Within MS2, ordered Sn₀.₅Ge₀.₂₅Si₀.₂₅O₂ (P2/m, No. 10) is found to have a calculated smallest direct gap of 1.862 eV.
Within HSE06@PBE, ordered Ga₀.₇₅Al₀.₂₅N (Pm, No. 6) (-2.25% biaxial strain in the (001) plane) is found to have a calculated smallest direct gap of 3.661 eV. When Ga0.75Al0.25N (alloy, P63mc) is measured, the band gap is 3.95 eV (film, 106 nm, 300 K, spectroscopic ellipsometry).
Within PBE0@PBE, MgZn₅O₆ (R3, No. 146) (+2% biaxial strain in the (0001) plane) is found to have a calculated smallest direct gap of 3.669 eV.
ordered Cs₂Hg₀.₅Cd₀.₅Te (R-3m, No. 166) (+2% biaxial strain in the (0001) plane) was studied in HSE06@PBE, where its calculated smallest direct gap equals 2.372 eV.
Within GGA-PBE, AgScPBr (R3m) is found to have a calculated smallest direct gap of 1.705 eV.
Sr₂CdWO₆ (Imm2, No. 44) was studied in r²SCAN, where its calculated smallest direct gap equals 3.550 eV.
ordered Ba₀.₅Sr₀.₅TiO₃ (Pm, No. 6) (+3% uniaxial strain along [100]) was studied in HSE, where its calculated smallest direct gap equals 3.963 eV. In experiments on Ba0.5Sr0.5TiO3 (alloy, Pm-3m), the smallest direct gap is 3.96 eV (film, optical transmittance).
Within GGA-PBEsol, GeSi3O8 (C2) (-1.6% uniaxial strain along [100]) is found to have a calculated smallest direct gap of 4.611 eV.
Within LDA, beta-gallium monosulfide (P6₃/mmc, No. 194) is found to have a calculated smallest direct gap of 1.325 eV. Measurements on it find a smallest direct gap of 3.05 eV.
Ga₂B₂N₃P (P3m1, No. 156) was studied in HSE06@PBE, where its calculated smallest direct gap equals 1.801 eV.
Within LAK, La₃Ti₂N₃O₄ (I-4m2, No. 119) is found to have a calculated smallest direct gap of 1.602 eV.
Within HSE, ordered BaSc₂Hf₀.₅Zr₀.₅O₆ (Pm, No. 6) is found to have a calculated smallest direct gap of 5.286 eV.
rutile germanium oxide (at 5 GPa) was studied in HSE, where its calculated smallest direct gap equals 3.822 eV. As measured, GeO2 (rutile, P42/mnm) at ambient pressure has a band gap of 4.68 eV.
Cs2Sn2Br3I3 (Pmmm) was studied in GGA-PBE, where its calculated smallest direct gap equals 0.401 eV. In experiments on Cs2Sn2Br3I3 (alloy, Pm-3m), the band gap is 1.56 eV (diffuse reflectance).
ordered Ge₀.₂₅Si₀.₇₅ (Cm, No. 8) (-3% biaxial strain in the (001) plane, other dimensions held) was studied in GGA-PBEsol (remark: doubtful: the gap is so narrow that the bands may be crossed or inverted), where its calculated smallest direct gap equals 0.295 eV.
ordered In₀.₅Al₀.₅N (P3m1, No. 156) (+3% uniaxial strain along [0001], other dimensions held) was studied in GLLB-SC, where its calculated smallest direct gap equals 1.554 eV. Experiment gives In0.5Al0.5N (alloy, wurtzite, P63mc) an optical gap of 2.56 eV (film, sputtered on sapphire, degenerate n-type 10^20-10^21 cm-3, Burstein-Moss shifted).
lonsdaleite elemental silicon (-1% uniaxial strain along [1-100]) was studied in PW91, where its calculated smallest direct gap equals 1.004 eV. Experimentally, unstrained Si (Fd-3m) has a smallest direct gap of 3.5 eV (298 K, at zone centre).
Within PBE+D3(BJ), Al2NP (P-6m2) is found to have a calculated smallest direct gap of 0.612 eV.
A freestanding sheet of ordered CoCl₁.₅Br₁.₅ was studied in HSE, where its calculated smallest direct gap equals 2.959 eV.
Within PBE+D3(BJ), α-lithium metaaluminate (+1% biaxial strain in the (0001) plane) is found to have a calculated smallest direct gap of 6.315 eV.
silver tetrafluoroaurate (I4/mcm, No. 140) was studied in PBE0@PBE, where its calculated smallest direct gap equals 3.874 eV.
AlSb (F-43m) was studied in r²SCAN, where its calculated smallest direct gap equals 2.003 eV. As measured, it has a smallest direct gap of 2.3 eV.
Within r²SCAN, a freestanding sheet of BaGeO₂ is found to have a calculated smallest direct gap of 2.668 eV.
yttrium oxytelluride (I4/mmm, No. 139) was studied in GW (G₀W₀@PBEsol), where its calculated smallest direct gap equals 3.254 eV.
ordered CsNbI₁.₅Br₁.₅ (Amm2, No. 38) (+1% biaxial strain in the (001) plane, other dimensions held) was studied in HSE06@PBE, where its calculated smallest direct gap equals 1.668 eV.
zinc-blende GaAs (F-43m) was studied in PBEsol0, where its calculated smallest direct gap equals 1.735 eV. Experiment gives GaAs (F-43m) a band gap of 1.42 eV (300 K, bulk).
Within GW (G₀W₀@PBE), dicopper selenide (R-3m, No. 166) is found to have a calculated smallest direct gap of 0.397 eV. In experiments on Cu2Se (fluorite, Fm-3m), the band gap is 1.2 eV (300 K, direct, uncertain).
AgCu3O2 (Cmce) (+1% uniaxial strain along [100]) was studied in PBEsol0, where its calculated smallest direct gap equals 2.585 eV.
ZnGeO2 (P4/nmm) was studied in HSE06@PBE, where its calculated smallest direct gap equals 3.027 eV.
Within HSE06@PBE, defect chalcopyrite cadmium selenogallate (-1.5% biaxial strain in the (001) plane) is found to have a calculated smallest direct gap of 2.095 eV. As measured, unstrained CdGa2Se4 (I-4) has a smallest direct gap of 2.43 eV (optical absorption).
Within HSE06+D3(BJ)-ATM, ordered GaSe₀.₅S₀.₅ (P-3m1, No. 164) is found to have a calculated smallest direct gap of 2.139 eV.
Within r²SCAN, ordered Ge₀.₅Si₀.₅O₂ (I-4m2, No. 119) (on the lattice of SnSiO4) is found to have a calculated smallest direct gap of 2.751 eV.